Calculated properties

Task: estimate the PBEsol, at the ground state's structure result for NaGdO2 [I41/amd].
Answer: estimated depth of the Ce³⁺ 5d level below the conduction band edge -0.10 eV

As measured, LiVO(AsO4) (Pnma) has a volume of 11.39 Å³/atom (diffraction).
Task: estimate the r²SCAN+U result for LiVO(AsO4) [P21/m].
Answer: cell volume per atom 12.0 Å³/atom

When Sb2Se2S (alloy, Pnma) is measured, the band gap is 1.25 eV (nanostructure, optical absorption).
Task: estimate the G0W0@r²SCAN result for Sb2Se2S [Pnma, No. 62].
Answer: calculated G0W0 band gap 1.42 eV

Task: estimate the the study of a defect (r²SCAN, against HSE06's band edges, with one trapped carrier's self-interaction removed) result for Na on Ba's site in Ba3Te2O9 [P63/mmc].
Answer: ΔHf of the defect at EF = E_VBM + Eg/2 in its most favorable growth limit 1.42 eV and formation energy of the defect on its preferred site (Fermi level at midgap, most favourable chemical potentials) 1.42 eV

Q: What does DFT (r2SCAN) give for V6IrAl [Pm-3, No. 200]?
A: The total magnetic moment per atom is 0.00 μB per atom.

Task: estimate the DFT (r2SCAN) result for Co32CuB31 [Pm, No. 6] (NM calculation).
Answer: cell volume per atom 7.7 Å³/atom

When Bi1.5In0.5Se3 (alloy, R-3m) is measured, the band gap is 0.6 eV (film, optical).
Q: What does hybrid DFT (HSE06) give for Bi3InSe6 [R3m, No. 160]?
A: The calculated smallest direct band-gap energy Eg,dir is 0.79 eV and the calculated Eg^SOC is 0.10 eV.

Experimentally, CaGa2P2 (P63/mmc) has a density of 3.853 g/cm³ (hexagonal, single crystal, 200 K, X-ray density).
Task: estimate the hybrid DFT (HSE06) result for CaGa2P2 [P63/mmc, No. 194].
Answer: calculated smallest direct band-gap energy Eg,dir 1.55 eV, ρ 3.80 g/cc and energy relative to the most stable decomposition products -32 meV per atom